| Compound | Space group | System | Functional | Average volume per atom [Å³/atom] | observed |
|---|---|---|---|---|---|
| cristobalite-type AlPO4 | I-4 | +1.5% axial strain in the [100] direction | DFT (LDA) | 13.8 | unstrained AlPO4 (P3121): volume 12.89 Å³/atom (diffraction) |
| CuScTe2 | R3m | - | hybrid DFT (HSE06) | 30.7 | - |
| OsP4 | C2221 | - | LDA+U | 15.3 | - |
| Hf2Mo3VC6 | P3m1 | - | SG4 | 10.5 | - |
| Rb2KInBr4 | P2/m | -1% uniaxial strain along [001] | PET-OMAD-S (machine-learned potential) | 37.2 | - |
| NdTeSe2O | P4/nmm | - | SevenNet-l3i5 (machine-learned potential) | 23.7 | - |
| NiAs-type TiS | - | under biaxial strain of -0.8% in the (10-10) plane | MACE-MPA-0 (machine-learned potential) | 14.7 | unstrained TiS (P63/mmc): volume 15.18 Å³/atom (diffraction) |
| MgZnO2 | I41/amd | -2.4% uniaxial strain along [001] | DFT (r2SCAN) | 9.4 | - |
| CuAu4Sn | C2/m | - | DFT (r2SCAN) | 17.7 | - |
| Ga6N2P3As | P3m1 | - | DFT (r2SCAN) | 17.6 | - |
| LiCu3TiSe4 | P-43m | - | r²SCAN+SOC | 20.6 | - |
| Li2PbSnS2Se2 | C2 | - | SevenNet-0 (machine-learned potential) | 24.7 | - |
| Sc6Ga2N | Fm-3m | - | DFT (LDA) | 17.5 | - |
| SrAu2Zn | R-3m | - | optPBE-vdW | 24.1 | - |
| Ba3MgO | Pm-3m | -1% biaxial strain in the (001) plane | DFT (LDA) | 31.5 | - |
| Sn5S2Se2Te | R3m | +2.4% biaxial strain in the (10-10) plane | hybrid DFT (HSE06) | 28.4 | - |